Calculated properties

InGa₂PSb₂ in I4̄m2, (100) facet, slab thickness = 4.3 Å / HSE06 hybrid DFT / ionization potential: 4.91 eV
chalcopyrite CuInSe₂ in I4̄2d, (110) facet, slab thickness = 8.2 Å / DFT (PBEsol) / ionization potential: 5.04 eV [measured: CuInSe2 (I-42d): ionisation energy 5.65 eV (single crystal, (011) face, photoelectron spectroscopy)]